Relaxed structures from a DFT study of interstitial Au in HfSiO4 (I41/amd)

They can include metastable forms and reference structures, such as a clean host or a free molecule. Learned potentials proposed many of the starting structures, and made any amorphous part.

A periodic cell (AuHf42O168Si42, charge -5), relaxed in r2SCAN:
253
Lattice="-13.1625 0 5.9708 -6.5812 -13.1625 0 3.2906 3.2906 14.927" pbc="T T T"
O -4.495 -8.13 0.313
Si -3.293 -4.901 0.745
O -7.863 -12.232 1.08
O -6.657 -10.108 1.245
O -3.284 -6.105 1.837
O -3.291 -3.69 1.824
O -10.057 -12.736 1.875
Si -6.68 -11.515 2.174
Si -6.577 -4.907 2.236
Hf -3.285 -1.585 2.233
O -1.196 -1.649 2.646
O -7.808 -8.127 2.673
O -5.364 -8.128 2.673
O -5.366 -1.67 2.65
O -11.952 -11.47 3.339
O -7.796 -4.934 3.309
O -5.361 -4.901 3.315
O -7.807 -11.499 3.432
O -5.487 -11.192 3.454
Hf -9.865 -11.517 3.724
Si -6.586 -8.174 3.74
Hf -9.871 -4.951 3.708
Hf -3.282 -4.911 3.726
Si -6.586 -1.641 3.72
O -9.872 -9.436 4.131
O -9.879 -7.015 4.148
O -9.754 -2.889 4.062
O -3.272 -6.958 4.188
O -3.27 -2.858 4.153
O -3.293 -0.427 4.172
O -13.16 -9.433 4.812
O -13.145 -7.001 4.792
O -6.571 -6.954 4.823
O -6.602 -2.855 4.799
O 0.072 -0.46 4.776
O -6.576 -0.426 4.788
O -6.641 -9.349 4.866
Hf -13.169 -11.518 5.231
Hf -6.564 -11.477 5.191
Si -9.885 -8.234 5.222
Hf -13.168 -4.947 5.218
Hf -6.584 -4.909 5.234
Si -9.906 -1.734 5.217
Si -3.288 -1.648 5.234
O -15.225 -11.509 5.526
O -17.546 -11.192 5.506
O -11.082 -11.473 5.617
O -11.089 -5.007 5.613
O -8.66 -4.949 5.637
O -4.508 -4.907 5.646
O -8.659 -11.512 5.686
O -2.069 -4.921 5.653
O -11.119 -2.205 6.155
O -11.103 -8.259 6.301
O -8.677 -8.225 6.311
O -4.501 -8.196 6.32
O -15.213 -8.132 6.284
O -8.682 -1.659 6.3
O -4.508 -1.685 6.304
O -2.082 -1.618 6.324
Si -9.899 -11.516 6.716
Hf -13.18 -8.288 6.737
Hf -6.585 -8.216 6.716
Si -9.886 -4.991 6.705
Si -3.29 -4.925 6.721
Hf -13.154 -1.759 6.732
Hf -6.592 -1.59 6.715
Si -16.35 -11.52 6.787
O -13.299 -10.333 7.133
O -6.586 -10.283 7.146
O -13.157 -6.219 7.149
O -6.581 -6.138 7.139
O -13.181 -3.829 7.095
O -6.577 -3.709 7.123
O -6.396 0.415 7.082
O -0.004 0.424 7.139
Au -11.519 0.24 7.456
O -16.37 -10.11 7.714
O -9.929 -10.31 7.814
O -9.883 -6.209 7.782
O -3.286 -6.143 7.793
O -9.856 -3.824 7.829
O -3.277 -3.714 7.806
O -3.341 0.425 7.79
O -15.17 -12.239 7.882
Si -13.53 -11.595 8.215
Si -6.628 -11.515 8.208
Hf -16.456 -8.191 8.227
Hf -9.877 -8.245 8.216
Hf -3.264 -8.234 8.213
Si -13.149 -4.998 8.219
Si -6.575 -4.916 8.208
Hf -9.886 -1.755 8.178
Hf -3.296 -1.635 8.208
O -11.942 -8.248 8.639
O -7.799 -8.217 8.601
O -5.355 -8.209 8.634
O -7.759 -1.652 8.598
O -5.337 -1.656 8.645
O -1.22 -1.629 8.627
O -14.369 -8.208 8.668
O -11.922 -2.182 8.761
O -12.088 -11.59 9.248
O -11.944 -4.999 9.313
O -14.371 -4.934 9.294
O -7.791 -4.925 9.286
O -5.354 -4.914 9.281
O -1.279 1.632 9.27
O 1.169 1.656 9.3
Hf -16.507 -11.462 9.499
O -14.362 -11.09 9.598
Hf -10.015 -11.521 9.67
Si -13.145 -8.215 9.735
Si -6.588 -8.216 9.692
Hf -9.868 -4.933 9.71
Hf -3.279 -4.942 9.704
Si -13.137 -1.721 9.701
Si -6.573 -1.629 9.698
Si 0.002 -1.629 9.694
O -9.868 -0.413 10.034
O -16.497 -9.392 10.113
O -9.885 -9.443 10.133
O -9.852 -7.012 10.126
O -3.234 -7.003 10.091
O -3.279 -2.856 10.124
O -3.303 -0.42 10.108
O -9.792 -2.883 10.17
O -6.655 -9.449 10.733
O -6.627 -6.978 10.738
O -13.164 -6.977 10.794
O -6.582 -2.845 10.781
O -6.609 -0.416 10.784
O 0.007 -0.415 10.774
O -13.031 -9.359 10.882
O -13.282 -2.874 10.859
Hf -13.19 -11.456 11.209
Si -16.449 -8.208 11.205
Si -9.862 -8.223 11.214
Si -3.275 -8.229 11.182
Hf -13.164 -4.93 11.216
Hf -6.59 -4.916 11.186
Si -9.861 -1.595 11.157
Si -3.292 -1.631 11.19
Hf -0.03 1.681 11.18
O -17.656 -11.538 11.617
O -11.092 -4.934 11.628
O -8.666 -4.923 11.592
O -4.5 -4.94 11.603
O -2.067 -4.912 11.596
O -2.08 1.646 11.616
O -4.507 1.663 11.589
O 2.063 1.712 11.596
O -15.143 -11.562 11.827
O -4.6 -8.261 12.053
O -11.08 -1.631 12.248
O -15.225 -8.234 12.284
O -11.054 -8.178 12.31
O -8.644 -8.22 12.293
O -8.665 -1.57 12.274
O -4.511 -1.619 12.262
O -2.074 -1.609 12.264
Hf -13.112 -8.215 12.723
Hf -6.55 -8.168 12.677
Si -9.862 -4.926 12.689
Si -3.278 -4.92 12.685
Hf -13.16 -1.622 12.67
Hf -6.59 -1.604 12.674
Hf 0.001 -1.618 12.676
Si -9.885 1.637 12.7
Si -3.298 1.662 12.677
O -6.684 -6.052 13.017
O -6.565 -10.287 13.087
O -13.155 -6.132 13.114
O -13.143 -3.699 13.132
O -6.585 -3.662 13.1
O -0.005 0.444 13.091
O -13.113 -10.278 13.155
O -6.519 0.418 13.151
O -3.295 -3.666 13.721
O -16.508 -10.298 13.783
O -9.879 -10.287 13.762
O -9.829 -6.135 13.777
O -3.239 -6.103 13.777
O -9.859 -3.703 13.759
O -9.943 0.437 13.816
O -3.323 0.446 13.758
Hf -9.725 -8.221 14.215
Si -13.147 -4.92 14.194
Si -6.584 -4.9 14.158
Hf -9.876 -1.617 14.168
Hf -3.298 -1.622 14.177
Si -6.582 1.648 14.2
Si -0.017 1.664 14.172
O -5.374 -7.802 14.285
Hf -3.235 -8.179 14.385
O -7.65 -8.291 14.634
O -14.334 -8.214 14.59
O -11.886 -8.202 14.625
O -11.942 -1.643 14.589
O -7.806 -1.641 14.587
O -5.363 -1.65 14.593
O -1.222 -1.606 14.593
O -5.362 -4.889 15.226
O -1.252 1.643 15.229
O -14.368 -4.921 15.262
O -11.924 -4.93 15.262
O -7.785 -4.926 15.256
O -7.816 1.638 15.261
O 1.17 1.645 15.274
O -5.372 1.657 15.287
Si -6.209 -8.295 15.67
Si -13.121 -8.221 15.684
Hf -9.846 -4.928 15.675
Hf -3.271 -4.899 15.66
Si -6.586 -1.652 15.662
Hf -9.902 1.667 15.678
Hf -3.297 1.67 15.674
O -16.384 -9.432 16.044
O -9.825 -9.43 16.087
O -9.806 -6.999 16.077
O -9.855 -2.853 16.076
O -3.282 -2.813 16.068
O -9.887 -0.419 16.099
O -3.303 -0.398 16.088
O -13.162 -9.447 16.749
O -13.16 -6.988 16.745
O -6.44 -7.028 16.745
O -6.586 -2.864 16.746
O -13.162 -2.847 16.738
O -6.596 -0.429 16.724
Hf -6.548 -4.982 17.147
Si -9.844 -8.212 17.167
Hf -13.144 -4.924 17.173
Si -9.873 -1.641 17.161
Hf -6.597 1.658 17.181
O -11.055 -4.913 17.561
O -8.633 -4.943 17.576
O -8.678 1.653 17.6
O -4.505 1.684 17.566
O -15.251 -8.236 18.239
O -11.084 -8.217 18.198
O -11.097 -1.675 18.227
O -8.655 -1.639 18.234
Hf -13.179 -8.192 18.696
Si -9.851 -4.933 18.657
Si -9.903 1.686 18.683
O -13.086 -6.06 19.019
O -13.169 -3.668 19.058
O -6.664 2.822 19.104
O -9.973 0.397 19.672
O -9.891 2.871 19.807
Si -13.145 -4.885 20.146
O -11.958 -1.644 20.552

A periodic cell (AuHf42O168Si42, charge -4, atomic moments summing to 0.8 μB), relaxed in r2SCAN:
253
Lattice="-13.1625 0 5.9708 -6.5812 -13.1625 0 3.2906 3.2906 14.927" pbc="T T T"
O -4.499 -8.155 0.316
Si -3.296 -4.914 0.746
O -7.858 -12.261 1.062
O -6.606 -10.174 1.201
O -3.287 -6.122 1.832
O -3.297 -3.703 1.826
O -10.057 -12.745 1.879
Si -6.702 -11.544 2.177
Si -6.579 -4.918 2.236
Hf -3.301 -1.596 2.238
O -5.373 -1.677 2.648
O -1.205 -1.648 2.646
O -7.797 -8.166 2.662
O -5.362 -8.154 2.67
O -11.951 -11.472 3.338
O -7.796 -4.933 3.312
O -5.364 -4.909 3.316
O -7.815 -11.497 3.428
O -5.476 -11.212 3.445
Hf -9.873 -11.52 3.728
Si -6.582 -8.187 3.74
Hf -9.868 -4.951 3.712
Hf -3.286 -4.919 3.723
Si -6.591 -1.648 3.719
O -9.87 -9.436 4.139
O -9.874 -7.013 4.15
O -9.784 -2.887 4.083
O -3.277 -6.966 4.178
O -3.273 -2.861 4.15
O -3.296 -0.432 4.172
O -13.159 -9.435 4.812
O -13.151 -7.006 4.799
O -6.575 -6.962 4.817
O -6.6 -2.859 4.801
O 0.057 -0.45 4.781
O -6.576 -0.432 4.786
O -6.639 -9.357 4.87
Hf -13.161 -11.521 5.227
Hf -6.571 -11.476 5.191
Si -9.883 -8.231 5.226
Hf -13.169 -4.954 5.222
Hf -6.581 -4.916 5.234
Si -9.899 -1.715 5.218
Si -3.283 -1.652 5.233
O -15.219 -11.506 5.531
O -17.558 -11.218 5.515
O -11.083 -11.473 5.619
O -11.088 -4.979 5.623
O -8.657 -4.95 5.639
O -4.506 -4.914 5.644
O -2.07 -4.922 5.649
O -8.658 -11.515 5.689
O -11.119 -2.081 6.201
O -11.102 -8.254 6.303
O -15.224 -8.169 6.297
O -8.676 -8.22 6.318
O -4.5 -8.195 6.322
O -8.673 -1.655 6.301
O -4.501 -1.687 6.305
O -2.075 -1.626 6.319
Si -9.898 -11.515 6.719
Hf -13.179 -8.29 6.737
Hf -6.585 -8.218 6.72
Si -9.88 -4.98 6.71
Si -3.288 -4.926 6.72
Hf -13.206 -1.753 6.722
Hf -6.575 -1.599 6.71
Si -16.331 -11.55 6.783
O -13.299 -10.339 7.126
O -13.158 -6.208 7.144
O -6.58 -6.141 7.138
O -13.186 -3.811 7.098
O -6.572 -3.712 7.123
O -6.398 0.41 7.077
O -0.005 0.422 7.142
O -6.589 -10.283 7.151
Au -11.52 0.248 7.46
O -9.925 -10.306 7.814
O -16.423 -10.175 7.755
O -9.886 -6.195 7.79
O -3.284 -6.142 7.797
O -9.847 -3.804 7.827
O -3.276 -3.715 7.804
O -3.334 0.423 7.792
O -15.178 -12.267 7.899
Si -13.519 -11.599 8.208
Si -6.625 -11.516 8.21
Hf -16.458 -8.213 8.225
Hf -9.878 -8.242 8.218
Hf -3.267 -8.23 8.213
Si -13.156 -4.988 8.215
Si -6.573 -4.92 8.207
Hf -9.832 -1.747 8.192
Hf -3.287 -1.636 8.209
O -11.945 -8.246 8.634
O -7.799 -8.217 8.615
O -5.354 -8.211 8.628
O -7.746 -1.669 8.603
O -5.33 -1.656 8.643
O -1.214 -1.635 8.626
O -14.373 -8.214 8.665
O -11.921 -2.063 8.717
O -12.088 -11.598 9.251
O -11.945 -4.97 9.303
O -14.375 -4.936 9.291
O -7.789 -4.93 9.287
O -5.353 -4.917 9.281
O -1.272 1.638 9.276
O 1.177 1.652 9.297
Hf -16.473 -11.456 9.593
O -14.349 -11.067 9.577
Hf -10.009 -11.522 9.67
Si -13.147 -8.216 9.732
Si -6.58 -8.217 9.695
Hf -9.868 -4.938 9.71
Hf -3.278 -4.936 9.703
Si -13.143 -1.701 9.7
Si -6.558 -1.632 9.703
Si 0.006 -1.633 9.696
O -9.86 -0.416 10.042
O -16.49 -9.396 10.13
O -9.888 -9.441 10.131
O -9.857 -7.012 10.127
O -3.254 -7.004 10.099
O -3.277 -2.855 10.121
O -3.297 -0.421 10.11
O -9.803 -2.876 10.153
O -6.615 -9.444 10.748
O -13.158 -6.973 10.785
O -6.593 -6.984 10.75
O -13.253 -2.871 10.839
O -6.57 -2.845 10.786
O -6.611 -0.415 10.78
O 0.008 -0.418 10.775
O -13.032 -9.356 10.884
Hf -13.188 -11.455 11.202
Si -16.446 -8.199 11.211
Si -9.863 -8.225 11.215
Si -3.268 -8.231 11.183
Hf -13.165 -4.928 11.212
Hf -6.588 -4.914 11.187
Si -9.86 -1.603 11.164
Si -3.29 -1.632 11.191
Hf -0.032 1.675 11.18
O -17.673 -11.536 11.627
O -11.091 -4.932 11.624
O -8.667 -4.915 11.588
O -4.501 -4.929 11.601
O -2.065 -4.909 11.593
O -4.513 1.659 11.591
O -2.083 1.651 11.613
O 2.061 1.695 11.601
O -15.206 -11.566 11.73
O -4.533 -8.266 12.158
O -15.223 -8.22 12.287
O -11.053 -8.183 12.312
O -8.639 -8.222 12.289
O -11.079 -1.63 12.25
O -8.661 -1.589 12.274
O -4.51 -1.622 12.263
O -2.073 -1.619 12.267
Hf -13.111 -8.211 12.723
Hf -6.554 -8.169 12.685
Si -9.862 -4.928 12.688
Si -3.278 -4.91 12.678
Hf -13.157 -1.621 12.672
Hf -6.588 -1.609 12.678
Hf -0.001 -1.624 12.679
Si -9.893 1.635 12.701
Si -3.301 1.659 12.677
O -6.689 -6.053 13.014
O -13.147 -10.283 13.144
O -6.561 -10.289 13.094
O -13.152 -6.132 13.111
O -13.145 -3.7 13.124
O -6.583 -3.666 13.107
O -6.558 0.424 13.14
O -0.018 0.44 13.087
O -3.291 -3.674 13.732
O -16.487 -10.3 13.779
O -9.882 -10.291 13.763
O -9.828 -6.138 13.774
O -3.244 -6.106 13.758
O -9.859 -3.707 13.761
O -9.923 0.433 13.81
O -3.322 0.441 13.757
Hf -9.731 -8.227 14.214
Si -13.147 -4.92 14.19
Si -6.583 -4.907 14.161
Hf -9.872 -1.628 14.171
Hf -3.297 -1.627 14.179
Si -6.593 1.649 14.199
Si -0.03 1.656 14.169
Hf -3.272 -8.17 14.289
O -5.39 -7.776 14.308
O -7.651 -8.302 14.631
O -14.341 -8.214 14.595
O -11.892 -8.213 14.619
O -11.938 -1.644 14.59
O -7.805 -1.644 14.592
O -5.365 -1.643 14.593
O -1.223 -1.616 14.593
O -5.357 -4.904 15.228
O -1.258 1.637 15.232
O -14.366 -4.922 15.26
O -11.925 -4.928 15.26
O -7.782 -4.931 15.261
O -7.819 1.639 15.27
O 1.158 1.624 15.271
O -5.377 1.651 15.277
Si -6.221 -8.301 15.678
Si -13.123 -8.224 15.684
Hf -9.847 -4.931 15.674
Hf -3.271 -4.922 15.662
Si -6.585 -1.653 15.667
Hf -9.901 1.659 15.681
Hf -3.304 1.663 15.67
O -16.407 -9.435 16.052
O -9.83 -9.439 16.087
O -9.811 -7.002 16.076
O -9.857 -2.856 16.081
O -3.286 -2.83 16.073
O -9.883 -0.423 16.099
O -3.303 -0.409 16.085
O -13.161 -9.451 16.748
O -13.154 -6.99 16.741
O -6.581 -2.869 16.748
O -13.157 -2.85 16.743
O -6.596 -0.432 16.733
O -6.442 -7.037 16.756
Si -9.844 -8.217 17.164
Hf -6.55 -4.987 17.151
Hf -13.142 -4.928 17.17
Si -9.872 -1.644 17.165
Hf -6.598 1.658 17.18
O -11.056 -4.918 17.561
O -8.633 -4.945 17.577
O -8.678 1.655 17.603
O -4.512 1.67 17.567
O -15.231 -8.237 18.229
O -11.085 -8.223 18.196
O -11.094 -1.667 18.235
O -8.655 -1.643 18.241
Hf -13.171 -8.193 18.695
Si -9.851 -4.935 18.657
Si -9.903 1.679 18.682
O -13.091 -6.069 19.019
O -13.164 -3.676 19.066
O -6.647 2.83 19.1
O -9.96 0.404 19.693
O -9.895 2.868 19.804
Si -13.149 -4.898 20.147
O -11.958 -1.644 20.555

A periodic cell (AuHf16O64Si16, charge +1), relaxed in r2SCAN with forces of up to 0.28 eV/Å left:
97
Lattice="6.5812 -6.5812 5.9708 6.5812 6.5812 5.9708 -6.5812 -6.5812 5.9708" pbc="T T T"
O 1.209 -1.674 2.626
O -1.222 -2.003 2.723
Hf 3.35 1.627 3.733
Si 0.037 -1.724 3.751
O 3.307 -2.873 4.131
O 3.29 -0.444 4.144
O -0.024 -0.431 4.742
O 0.083 -2.885 4.865
Hf 0.009 -4.946 5.219
Si 3.297 -1.664 5.22
O -2.046 -4.951 5.63
O -4.463 -4.936 5.603
O 2.07 -4.868 5.572
O 2.097 1.601 5.65
O 4.531 1.626 5.644
O 4.517 -4.967 5.674
O 2.086 -1.656 6.307
O 4.516 -1.667 6.296
Si -3.264 -4.948 6.707
Si 3.233 -4.908 6.683
Hf 0.009 -1.656 6.72
Hf 6.593 -1.609 6.703
Si 3.31 1.578 6.713
Hf 6.664 4.825 6.66
O 0.041 -6.159 7.131
O 6.937 -6.031 7.129
O 0.012 -3.723 7.147
O 6.673 -3.638 7.075
O 6.585 0.422 7.122
O 6.639 2.821 7.088
O 2.946 -6.174 7.713
O -3.267 -6.165 7.788
O -3.267 -3.727 7.777
O 3.29 -3.746 7.814
O 3.329 0.38 7.798
O 3.264 2.777 7.81
Au 5.031 -6.505 8.074
Hf 3.149 -8.406 8.212
Hf -3.283 -8.236 8.209
Si 0.021 -4.943 8.209
Si 6.773 -4.747 8.22
Hf 3.307 -1.659 8.204
Si 6.6 1.631 8.203
O 1.167 -8.276 8.609
O -1.238 -8.21 8.611
O -1.207 -1.639 8.62
O 1.23 -1.634 8.627
O 5.378 -1.644 8.626
O 7.814 -1.649 8.629
O -1.19 -4.96 9.289
O 1.215 -4.912 9.319
O 7.899 -4.847 9.345
O 5.496 -4.628 9.31
O 7.816 1.633 9.267
O 5.38 1.655 9.276
Si -0.039 -8.236 9.695
Si 0.009 -1.638 9.698
Si 6.596 -1.64 9.704
Hf 3.311 1.608 9.713
Hf 9.883 1.629 9.687
Hf 3.24 -4.888 9.752
O 3.219 -9.469 10.121
O 3.267 -7.023 10.088
O 3.292 -2.864 10.118
O 9.904 -2.883 10.09
O 3.307 -0.441 10.115
O 9.876 -0.447 10.145
O -0.024 -9.449 10.758
O 0.007 -7.015 10.764
O 0.029 -2.874 10.764
O 6.609 -2.835 10.813
O -0.004 -0.45 10.819
O 6.599 -0.422 10.78
Hf 0.05 -11.499 11.168
Si 3.285 -8.233 11.186
Hf 0.014 -4.956 11.189
Hf 6.621 -4.914 11.212
Si 9.884 -1.693 11.191
Si 3.317 -1.649 11.191
O 4.517 -4.964 11.58
O 2.096 -4.944 11.609
O 4.521 -8.248 12.243
O 2.08 -8.207 12.272
O 11.103 -1.769 12.269
O 2.103 -1.678 12.265
O 8.658 -1.744 12.266
O 4.524 -1.648 12.267
Si 3.321 -4.956 12.688
Hf 6.574 -1.65 12.673
O 6.59 -6.163 13.082
O 6.576 -3.735 13.102
O 3.314 -6.169 13.768
O 3.323 -3.731 13.754
Hf 3.298 -8.244 14.169
Si 6.585 -4.959 14.175
O 5.38 -4.963 15.268
O 7.805 -4.967 15.254

A periodic cell (AuHf16O64Si16, charge -2, atomic moments summing to 0.7 μB), relaxed in r2SCAN with forces of up to 0.23 eV/Å left:
97
Lattice="6.5812 -6.5812 5.9708 6.5812 6.5812 5.9708 -6.5812 -6.5812 5.9708" pbc="T T T"
O 1.201 -1.639 2.62
O -1.232 -1.633 2.674
Si 0.01 -1.618 3.725
Hf 3.265 1.691 3.721
O 3.293 -2.834 4.131
O 3.241 -0.408 4.144
O 0.032 -2.848 4.795
O 0.1 -0.413 4.808
Hf -0.022 -4.926 5.211
Si 3.336 -1.626 5.205
O 2.102 2.089 5.352
O -2.09 -4.896 5.645
O 2.053 -4.926 5.636
O 4.484 -4.922 5.643
O -4.531 -4.93 5.657
O 4.352 1.569 5.676
O 2.149 -1.673 6.309
O 4.549 -1.636 6.274
Si -3.314 -4.935 6.715
Si 3.271 -4.938 6.716
Hf 0.139 -1.78 6.69
Hf 6.583 -1.64 6.715
Si 2.944 1.583 6.724
Hf 6.563 4.941 6.703
O 1.266 0.91 7.025
O -0.047 -6.17 7.13
O 6.532 -6.166 7.086
O -0.008 -3.777 7.12
O 6.546 -3.714 7.113
O 6.518 2.868 7.136
O 6.545 0.43 7.175
O -3.282 -6.166 7.768
O 3.259 -6.166 7.776
O -3.345 -3.726 7.801
O 3.275 -3.712 7.784
O 3.139 2.849 7.797
O 3.458 0.429 7.851
Hf -3.304 -8.229 8.193
Hf 3.266 -8.245 8.204
Si -0.029 -4.972 8.224
Si 6.54 -4.953 8.168
Hf 3.294 -1.592 8.21
Si 6.551 1.667 8.23
O -1.24 -8.186 8.642
O 1.2 -8.173 8.622
O 5.345 -1.652 8.618
O 7.77 -1.685 8.629
O 1.18 -1.635 8.598
O -1.264 -1.862 8.652
O 5.338 -4.966 9.246
O 7.776 -4.972 9.203
O -1.241 -4.938 9.307
O 1.184 -4.943 9.281
O 5.344 1.7 9.316
O 7.737 1.741 9.338
Si -0.011 -8.199 9.703
Hf 3.256 -4.867 9.702
Si -0.038 -1.684 9.691
Si 6.552 -1.627 9.693
Hf 3.274 1.661 9.69
Hf 9.86 1.68 9.684
O 3.151 -2.757 10.021
O 3.245 -9.422 10.083
O 3.31 -6.982 10.141
O 9.911 -2.784 10.056
O 3.282 -0.38 10.145
O 9.914 -0.392 10.136
O -0.052 -0.447 10.744
O 6.561 -0.395 10.746
O 0.024 -9.394 10.8
O -0.017 -6.986 10.79
O -0.004 -2.875 10.802
O 6.542 -2.819 10.772
Hf -0.027 -11.493 11.155
Si 3.273 -8.227 11.182
Hf -0.108 -4.94 11.243
Hf 6.626 -4.865 11.184
Si 3.255 -1.626 11.181
Si 9.87 -1.627 11.192
O 4.355 -4.451 11.395
O 1.993 -4.93 11.6
O 4.497 -8.412 12.244
O 8.633 -1.61 12.243
O 2.068 -8.215 12.274
O 11.066 -1.677 12.292
O 2.046 -1.639 12.263
O 4.478 -1.631 12.254
Si 3.267 -4.923 12.65
Hf 6.553 -1.647 12.676
Au 5.202 -6.315 13.046
O 6.557 -3.618 13.124
O 3.245 -3.7 13.774
O 2.841 -6.108 13.892
Si 6.702 -4.953 14.112
Hf 3.237 -8.245 14.211
O 5.418 -4.787 15.322
O 7.784 -4.894 15.363

A periodic cell (AuHf16O64Si16, charge -5), relaxed in r2SCAN with forces of up to 0.16 eV/Å left:
97
Lattice="6.5812 -6.5812 5.9708 6.5812 6.5812 5.9708 -6.5812 -6.5812 5.9708" pbc="T T T"
Au 1.733 0.157 1.905
O -1.163 -1.665 2.64
O 1.316 -2.437 2.787
Si 0.212 -1.508 3.594
Hf 3.271 1.69 3.652
O 3.368 -0.429 4.14
O 3.433 -2.886 4.178
O -0.041 -2.768 4.84
O 0.052 -0.402 4.859
Hf -0.057 -4.854 5.222
Si 3.34 -1.635 5.207
O -2.133 -4.971 5.555
O 2.024 -4.875 5.609
O 4.408 -4.852 5.564
O -4.491 -4.773 5.55
O 4.507 1.547 5.747
O 2.048 1.6 5.7
O 2.104 -1.663 6.272
O 4.513 -1.636 6.337
Si 3.24 -4.931 6.679
Hf -0.015 -1.663 6.655
Hf 6.583 -1.659 6.727
Si -3.26 -5.092 6.828
Si 3.267 1.605 6.754
Hf 6.644 4.928 6.753
O 6.092 -6.022 6.913
O 0.164 -6.144 7.073
O -0.186 -3.742 7.117
O 6.512 2.799 7.081
O 6.538 -3.675 7.156
O 6.59 0.385 7.167
O 3.242 -6.162 7.743
O -3.277 -3.626 7.722
O 3.236 -3.732 7.769
O 3.274 2.85 7.804
O -2.021 -5.696 7.927
O 3.247 0.401 7.855
Hf -3.26 -8.426 8.179
Hf 3.366 -8.248 8.195
Si -0.376 -5.006 8.204
Hf 3.277 -1.659 8.211
Si 6.571 1.635 8.205
Si 6.616 -4.941 8.275
O -1.145 -8.257 8.597
O 1.211 -1.707 8.58
O 5.345 -1.615 8.636
O 1.278 -8.233 8.656
O -1.23 -1.612 8.655
O 7.778 -1.63 8.658
O 1.061 -5.006 9.231
O 5.293 -4.958 9.292
O 7.783 1.555 9.282
O 5.348 1.677 9.274
Hf 3.202 -4.966 9.637
O -1.207 -4.495 9.578
O 7.611 -4.314 9.564
Si 0.038 -8.22 9.701
Si 0.02 -1.64 9.692
Si 6.547 -1.609 9.728
Hf 9.84 1.637 9.705
Hf 3.246 1.643 9.766
O 3.37 -2.902 10.037
O 3.345 -9.419 10.09
O 3.308 -7.017 10.087
O 9.851 -2.823 10.119
O 3.197 -0.498 10.162
O 9.862 -0.4 10.162
O 0.112 -0.395 10.723
O -0.01 -9.425 10.784
O -0.04 -7 10.767
O 0.061 -2.801 10.807
O 6.565 -0.36 10.759
O 6.38 -2.72 10.901
Hf -0.028 -11.506 11.218
Si 3.298 -8.224 11.181
Hf -0.041 -4.882 11.192
Hf 6.56 -4.864 11.2
Si 3.265 -1.753 11.205
Si 9.862 -1.638 11.208
O 2.061 -5.019 11.564
O 4.474 -4.972 11.594
O 2.056 -8.211 12.227
O 2.093 -2.206 12.187
O 4.491 -8.178 12.27
O 8.635 -1.672 12.264
O 11.07 -1.665 12.276
O 4.475 -1.637 12.295
Si 3.265 -5.034 12.655
Hf 6.572 -1.574 12.696
O 6.554 -6.176 13.136
O 6.554 -3.719 13.113
O 3.25 -6.235 13.741
O 3.347 -3.874 13.78
Hf 3.283 -8.274 14.195
Si 6.561 -4.945 14.179
O 7.789 -4.907 15.224
O 5.352 -4.961 15.263

A periodic cell (AuHf16O64Si16, atomic moments summing to 0.8 μB), relaxed in r2SCAN with forces of up to 0.28 eV/Å left:
97
Lattice="6.5812 -6.5812 5.9708 6.5812 6.5812 5.9708 -6.5812 -6.5812 5.9708" pbc="T T T"
O -1.208 -1.654 2.649
O 1.198 -1.597 2.607
Si 0.011 -1.637 3.723
Hf 3.288 1.632 3.726
O 3.277 -0.453 4.129
O 2.841 -2.903 4.253
O 0.013 -2.853 4.801
O 0.007 -0.419 4.787
Hf -0.014 -4.923 5.227
Si 3.234 -1.649 5.236
O -4.502 -4.962 5.64
O 2.063 -5.032 5.64
O 4.504 -5.042 5.642
O -2.072 -4.937 5.645
O 2.077 1.648 5.625
O 4.501 1.633 5.636
O 4.498 -1.676 6.279
O 2.071 -1.557 6.362
Si 3.287 -4.974 6.715
Si -3.288 -4.932 6.715
Hf 0.011 -1.633 6.718
Hf 6.624 -1.625 6.728
Si 3.283 1.638 6.715
Hf 6.583 4.941 6.713
O 0.057 -6.086 7.064
O 6.584 -6.145 7.134
O 0.005 -3.687 7.129
O 6.553 -3.724 7.112
O 6.549 0.437 7.14
O 6.573 2.87 7.138
O 3.298 -6.167 7.816
O -3.318 -6.145 7.79
O -3.293 -3.717 7.785
O 3.272 -3.732 7.767
O 3.293 0.433 7.807
O 3.28 2.856 7.794
Hf -3.332 -8.189 8.18
Hf 3.325 -8.233 8.202
Si 0.001 -4.914 8.195
Si 6.569 -4.924 8.213
Hf 3.292 -1.651 8.205
Si 6.533 1.649 8.207
O -1.065 -7.756 8.516
O 1.296 -8.171 8.583
O 5.36 -1.654 8.617
O 7.793 -1.665 8.626
O -1.209 -1.629 8.63
O 1.226 -1.636 8.646
O -1.222 -4.915 9.27
O 1.214 -4.928 9.275
O 5.355 -4.93 9.293
O 7.793 -4.917 9.281
O 7.735 1.6 9.299
O 5.328 1.671 9.289
Au -1.532 -9.725 9.687
Si 0.135 -8.094 9.7
Hf 3.281 -4.945 9.699
Si 6.57 -1.656 9.7
Si 0.006 -1.634 9.708
Hf 9.754 1.528 9.702
Hf 3.277 1.642 9.706
O 3.311 -9.447 10.13
O 3.3 -7.013 10.126
O 3.297 -2.87 10.109
O 9.895 -2.899 10.113
O 9.831 -0.488 10.103
O 3.311 -0.434 10.121
O 0.062 -6.936 10.822
O -0.009 -2.854 10.781
O 6.571 -2.865 10.784
O 0.046 -0.444 10.821
O 6.559 -0.433 10.774
O 0.448 -9.305 10.883
Hf 0.034 -11.556 11.222
Si 3.311 -8.225 11.206
Hf -0.009 -4.903 11.193
Hf 6.574 -4.932 11.194
Si 3.303 -1.657 11.19
Si 9.876 -1.692 11.193
O 4.493 -4.95 11.635
O 2.059 -4.932 11.584
O 2.137 -8.173 12.334
O 4.536 -8.222 12.273
O 4.501 -1.674 12.293
O 8.664 -1.675 12.259
O 11.098 -1.654 12.262
O 2.079 -1.642 12.265
Si 3.25 -4.94 12.687
Hf 6.605 -1.597 12.672
O 6.664 -6.152 13.041
O 6.551 -3.724 13.123
O 3.2 -6.163 13.762
O 3.169 -3.724 13.759
Hf 3.304 -8.24 14.177
Si 6.58 -4.987 14.165
O 5.332 -5.36 15.161
O 7.775 -4.942 15.273
